Calculated properties

Compound; Symmetry; System; Theory; Result; experiment
B31 nickel monosilicide; -; compare: elements; DFT-LDA; "LDA equilibrium volume 11.51 Å3/atom; formation energy in the local density approximation -0.612 eV atom⁻¹"; volume = 12.15 Å³/atom (diffraction), formation enthalpy = -20.5 kcal/mol (298 K)
CrAlO3; R3c, No. 161; -; r²SCAN+U; "crystal density 4.62 g/cm^3; E_compound − E_competing phases 17 meV/atom"; -
BaMg2Sb2; P-3m1; -; DFT (r2SCAN); "crystal density 4.38 g/cm^3; E_compound − E_competing phases -125 meV/atom; E_coh per atom 3.08 eV atom⁻¹"; density = 4.47 g/cm³ (Al2CaSi2 type, X-ray density)
Bi2PbRh3Ba; R-3m, No. 166; -; DFT (r2SCAN); formation energy from the elements -0.23 eV atom⁻¹; -
Li3Fe3Sb2O12; P1; -; DFT (r2SCAN); "highest magnetic moment on any atom 3.86 μB; μ0M 0.00 T; E(lowest non-FM order) − E(FM) -8 meV per magnetic atom"; -
Ru4NdKP4; C2/m, No. 12; -; DFT (r2SCAN); "crystal density 6.59 g/cm^3; E_compound − E_competing phases 26 meV/atom; DOS at the Fermi level 0.38 per eV per atom"; -
PtTi3B4; P-6m2, No. 187; -; DFT (PBE); bulk elastic modulus 220 GPa; -
Pt2Gd2La; R-3, No. 148; -; DFT (r2SCAN); "highest magnetic moment on any atom 7.18 μB; μ0M 0.00 T; abs(P(EF)) 0.0 %; E(lowest non-FM order) − E(FM) -13 meV per magnetic atom"; -
NbTiBa2S6; P-6m2, No. 187; -; r²SCAN+rVV10; formation energy from the elements -1.89 eV atom⁻¹; -
YIrH6; R-3m; -; hybrid DFT (HSE06); calculated direct gap Eg^dir 3.79 eV; -
Lu3UN4; I4/mmm; -; DFT (r2SCAN); "crystal density 12.48 g/cm^3; E_compound − E_competing phases 32 meV/atom; E_coh per atom 6.60 eV atom⁻¹; DOS at the Fermi level 0.32 per eV per atom"; -
K4PbO4; P-421c; -; hybrid DFT (HSE06); calculated bandgap 3.18 eV; -